Computed values

Calculations on Y substituting for Ca in CsCaH3 (space group R-3m) (under -1% of biaxial strain in the (111) plane (on the ordered crystal's own axes), 1 in 7) with DFT-PBEsol yield a computed maximum bandgap in the neighbourhood of the Fermi energy of 2.351 eV and a computed energy of the lowest unoccupied state relative to the highest occupied state of 0.000 eV.
Calculations on Mn substituting for Cd (next to 3 S and 1 Te) in Cd2STe (space group P3m1) (under +3% of biaxial strain in the (0001) plane (on the ordered crystal's own axes), 1 in 18) with B3LYP yield a computed maximum bandgap in the neighbourhood of the Fermi energy of 1.472 eV, a computed energy of the lowest unoccupied state relative to the highest occupied state of 1.472 eV, a total magnetic moment per cell of 5 μ_B and a maximum site-projected spin moment of 4.434 μ_B.
Calculations on N substituting for O in alpha-quartz SiO2 (space group P3221) (16.7% N) with DFT-HSE06 yield a computed maximum bandgap in the neighbourhood of the Fermi energy of 3.662 eV, a computed energy of the lowest unoccupied state relative to the highest occupied state of 2.792 eV, a total magnetic moment per cell of 1 μ_B and a maximum site-projected spin moment of 0.582 μ_B. Experimentally, undoped SiO2 (quartz, P3121) has a band gap of 9.0 eV (approximate).
Calculations on a neutral Se vacancy in a sheet of CdSbSe3 (30-atom cell) with SCAN yield a computed maximum bandgap in the neighbourhood of the Fermi energy of 1.032 eV and a computed energy of the lowest unoccupied state relative to the highest occupied state of 1.032 eV.
With DFT-PBEsol, we obtain for ordered Sn₀.₂Si₀.₈C (space group P3m1, #156) a computed maximum bandgap in the neighbourhood of the Fermi energy of 0.882 eV and a computed energy of the lowest unoccupied state relative to the highest occupied state of 0.882 eV.
Calculations on a neutral Ga vacancy (site 1 of 4) in InGa2As3 (space group P1) (24-atom cell) with DFT-r2SCAN yield a computed maximum bandgap in the neighbourhood of the Fermi energy of 0.285 eV and a computed energy of the lowest unoccupied state relative to the highest occupied state of 0.000 eV.
Calculations on Zn2SSe (space group P-4m2) (under -0.8% of biaxial strain in the (001) plane) with HSE06@PBE yield a computed maximum bandgap in the neighbourhood of the Fermi energy of 2.738 eV and a computed energy of the lowest unoccupied state relative to the highest occupied state of 2.738 eV.
With DFT-PBE, we obtain for Fᵢ (q = 0) in ordered Sn₀.₅Ge₀.₅O₂ (space group Cmmm, #65) (24-atom host supercell) a computed maximum bandgap in the neighbourhood of the Fermi energy of 1.029 eV and a computed energy of the lowest unoccupied state relative to the highest occupied state of 1.029 eV.
With AM05, we obtain for Tl substituting for Cd (site 1 of 2) in Cd2Zn3S5 (space group Cm) (1 in 6) (remark: doubtful: the moment doesn't fit the electron count, so bands are partly filled on this k-mesh) a computed maximum bandgap in the neighbourhood of the Fermi energy of 0.797 eV and a computed energy of the lowest unoccupied state relative to the highest occupied state of 0.000 eV.
Calculations on Sb substituting for Ge in GeSi3 (space group R3m) (1 in 7) with DFT-r2SCAN (remark: doubtful: the k-points may have missed a band edge, or a crossing of bands) yield a computed maximum bandgap in the neighbourhood of the Fermi energy of 0.738 eV and a computed energy of the lowest unoccupied state relative to the highest occupied state of 0.000 eV.
With rSCAN, we obtain for ordered Ga₀.₅Al₀.₅N (space group P3m1, #156) a computed maximum bandgap in the neighbourhood of the Fermi energy of 3.206 eV and a computed energy of the lowest unoccupied state relative to the highest occupied state of 3.206 eV.
With PW91, we obtain for ordered SnS₁.₂₅Se₀.₇₅ (space group R3m, #160) a computed maximum bandgap in the neighbourhood of the Fermi energy of 0.663 eV and a computed energy of the lowest unoccupied state relative to the highest occupied state of 0.663 eV. As measured, SnS1.25Se0.75 (alloy, P-3m1) has an optical gap of 1.71 eV (300 K, piezoreflectance).